Computed values

Compound & Symmetry & Case & Theory & Remark & Result & observed \\
\hline
BeO & F-43m & +0.8% biaxial strain in the (111) plane & r²SCAN & - & energy relative to the unstrained cell 1.332 meV/atom; mean in-plane stress, positive in tension 4.401 GPa & - \\
Cd₂AsCl & P3m1 & -1% biaxial strain parallel to (0001) & optB86b-vdW & - & volume 29.3 Å³ per atom & - \\
ordered W₀.₅Mo₀.₅N & P6₃/mmc & -1.5% axial strain in the [0001] direction & PBEsol & - & density of states within about 0.2 eV of the Fermi level 0.345 states/eV per atom; energy relative to the unstrained cell 4.975 meV/atom; uniaxial stress, positive in tension -10.49 GPa & - \\
Al₂CuB₆ & C2/m & -1.2% biaxial strain parallel to (001) & PBEsol & - & calculated band gap 0.00 eV & - \\
ordered Cd₀.₆₂₅Zn₀.₃₇₅Te & Cm & - & PET-OMAD-S (machine-learned potential) & - & bulk modulus 43 GPa & - \\
B₈N₇P & Cm & +0.8% axial strain in the [100] direction & PET-MAD-S 1.6 (machine-learned potential) & - & energy relative to the unstrained cell 1.008 meV/atom; uniaxial stress, positive in tension 6.150 GPa & - \\
rock-salt sodium hydride & - & +2.4% axial strain in the [001] direction & PBE+D3(BJ) & - & volume 13.4 Å³ per atom & unstrained NaH (Fm-3m): volume = 14.53 Å³/atom (diffraction) \\
SnCdSSe & P4/mmm & at a pressure of 1 GPa & SevenNet-0 (machine-learned potential) & - & volume 23.9 Å³ per atom & - \\
zirconium oxysulfide (ZrOS) & F4̄3m & - & r²SCAN & - & electron effective mass 0.53 electron masses & - \\
ZnHg₂S₃ & P3m1 & - & MACE-MPA-0 (machine-learned potential) & - & bulk modulus 52 GPa & - \\
cesium silver antimony bromide double perovskite & Fm3̄m & - & PBE & - & calculated band gap 0.88 eV & band gap = 1.64 eV (double perovskite, indirect) \\
ZnCa₂Ge₃H₂ & Pm & - & r²SCAN & - & calculated band gap 0.00 eV & - \\
K4BeP2 & R-3m & - & PBE & - & lowest optical phonon at the zone centre (negative if imaginary) 53.99 cm⁻¹ & - \\
α-copper indium diselenide & - & at a pressure of 2 GPa & HSE06 & - & calculated smallest direct gap 0.696 eV & CuInSe2 (I-42d) at ambient pressure: band gap = 1.05 eV (optical absorption) \\
Ge₃C & P4̄m2 & - & PBEsol & - & volume 16.8 Å³ per atom & - \\
ordered PbS₀.₈Te₀.₂ & I4̄m2 & - & mBJ & - & hole mass (harmonic mean over directions) 0.691 m_e & - \\
iron(III) tantalate (FeTaO₄) & F222 & +0.8% axial strain in the [100] direction & PET-OMat-S (machine-learned potential) & - & energy relative to the unstrained cell 0.571 meV/atom; uniaxial stress, positive in tension 1.937 GPa & - \\
CSiO₄ & P3̄m1 & - & PBEsol & doubtful & hole mass (harmonic mean over directions) 1.252 m_e & - \\
NbInC₂ & P6₃mc & - & WC & - & hole mass (harmonic mean over directions) 0.697 m_e & - \\
anti-CdI2-type dititanium oxide & P3̄m1 & - & r²SCAN & - & density of states within about 0.2 eV of the Fermi level 0.321 states/eV per atom; mean Fermi velocity 4.206 10⁵ m/s & - \\
In2SeS & Amm2 & - & LDA & doubtful: it includes the strain energy of another functional's geometry & energy relative to the Pm order 3.263 meV/atom & - \\
SnHf₃O₈ & Amm2 & - & r²SCAN & doubtful: it includes the strain energy of another functional's geometry & formation energy -3.34 eV per atom & - \\
Sn₄VS₉Se & P3m1 & -1.2% biaxial strain parallel to (0001) & PBE+D3(BJ) & - & strain normal to the (0001) plane 1.048 % & - \\
GeInSbTe₄ & R3m & with the lattice vectors of GeBiSbTe₄ & rVV10 & - & mean distance to the nearest neighbour 3.026 Å; mean distance from the In site to its 6 nearest neighbours 3.150 Å & - \\
strontium aluminum tantalate (Sr₂AlTaO₆) & C2/m & - & PET-OMat-S (machine-learned potential) & - & volume 12.1 Å³ per atom & - \\
TaW₂S₅Se & - & sheet & PBE & - & density of states within about 0.2 eV of the Fermi level 0.338 states/eV per atom & - \\
TaBSn₂ & P3m1 & - & PBEsol & - & lowest optical phonon at the zone centre (negative if imaginary) 71.08 cm⁻¹ & - \\
Ti & Fm-3m & - & CHGNet 0.3.0 (machine-learned potential) & - & bulk modulus 83 GPa & Ti (hcp, P63/mmc): bulk modulus = 110 GPa \\
nickel monoxide (NiO) & - & sheet & revPBE & - & magnetic moment 0.59 μB per atom & - \\
In2AlP2As & P3m1 & - & PET-MAD-S 1.6 (machine-learned potential) & - & shear modulus (Hill average) 31.99 GPa; Young's modulus (Hill average) 82.66 GPa; elastic constant C11 113.8 GPa; elastic constant C12 45.57 GPa; elastic constant C13 36.87 GPa; elastic constant C33 129.9 GPa & - \\
Sr2TiMnTe6 & P-3m1 & - & MACE-MPA-0 (machine-learned potential) & - & lowest optical phonon at the zone centre (negative if imaginary) -37.98 cm⁻¹ & - \\
zinc telluride (ZnTe) & P6₃mc & - & PBE & without LO-TO splitting & highest zone-center phonon 186 cm⁻¹ & ZnTe (zinc blende, F-43m): highest zone-centre phonon = 177 cm⁻¹ (single crystal, 300 K, off-resonance Raman) \\